epsilon-Bi$_2$O$_3$, +2% uniaxial strain along [100]
functional: DD-RSH-CAM
theoretical energy gap: 3.77 eV
measured: Bi2O3 (phase not stated): band gap = 2.8 eV (n-type electrode)

HfZr4N5 (I4/mmm), -1.2% biaxial strain in the (001) plane
functional: EV93
theoretical energy gap: 0.00 eV

NaMg2AlSeS3 (Cm), +1% biaxial strain in the (010) plane
functional: GLLB-SC
theoretical energy gap: 5.79 eV

NbSe2 (P63mc)
functional: HSE06+D3(BJ)
theoretical energy gap: 0.00 eV
measured: NbSe2 (P63/mmc): band gap = 0 eV (a metal, no gap)

In$_5$LiS$_4$Se$_4$ (P$\bar{4}$2m), -1% uniaxial strain along [110]
functional: HSE06
theoretical energy gap: 2.11 eV

Zr3CN2 (P63/mmc)
functional: r2SCAN
theoretical energy gap: 0.00 eV

Rb2LaReN4 (I-4)
functional: HSE06
remark: doubtful: the step to a band edge, which was taken from another method's bands, may not hold here
theoretical energy gap: 2.92 eV

CS2 (Pbcn)
functional: HISS
theoretical energy gap: 4.43 eV

LiRuO3 (R3c)
functional: mTASK
theoretical energy gap: 0.00 eV

GaMgPt$_4$Y$_2$ (P$\bar{3}$m1)
functional: M06-SX
theoretical energy gap: 0.00 eV

BaGa2SnO6 (P4/mmm)
functional: LDA
theoretical energy gap: 0.00 eV

TlYB$_2$O$_6$ (R$\bar{3}$)
functional: mBEEF
theoretical energy gap: 2.73 eV

As$_2$Te$_5$ (C2/m), +2% biaxial strain in the (100) plane
functional: HSE06+D3(BJ)
theoretical energy gap: 0.00 eV

KClF$_6$ (R$\bar{3}$m), +1.6% biaxial strain in the (11-20) plane
functional: HSE06
theoretical energy gap: 4.46 eV

SiIBr$_2$ (C2/m)
functional: r2SCAN+D3(BJ)
theoretical energy gap: 3.68 eV

BaCo2Ge (P63/mmc), at 3 GPa
functional: HSE06
theoretical energy gap: 0.00 eV

GaPt$_2$PdSc$_4$ (R$\bar{3}$m), -1.5% uniaxial strain along [0001]
functional: HISS
theoretical energy gap: 0.00 eV

Ti$_2$Hf$_4$SiGe$_3$ (Amm2), +2.4% uniaxial strain along [100]
functional: SOGGA
theoretical energy gap: 0.00 eV

Cu4AlGa2BS8 (C2), -1.5% biaxial strain in the (001) plane
functional: GLLB-SC
theoretical energy gap: 3.02 eV

Ta7Co (Im-3m)
functional: HISS
theoretical energy gap: 0.00 eV

Sn$_2$Zn$_4$Rh$_8$CdMg (I4/mmm)
functional: HSE06
theoretical energy gap: 0.00 eV

TaLiS$_3$ (Pnma), +3% biaxial strain in the (010) plane, other dimensions held
functional: GW (G₀W₀@r2SCAN)
theoretical energy gap: 2.00 eV

BaBiNaO$_{6}$Ti (F$\bar{4}$3m)
functional: LDA
theoretical energy gap: 0.96 eV

Pt4Ni5 (I4/mmm), -0.8% biaxial strain in the (001) plane
functional: PBEsol
theoretical energy gap: 0.00 eV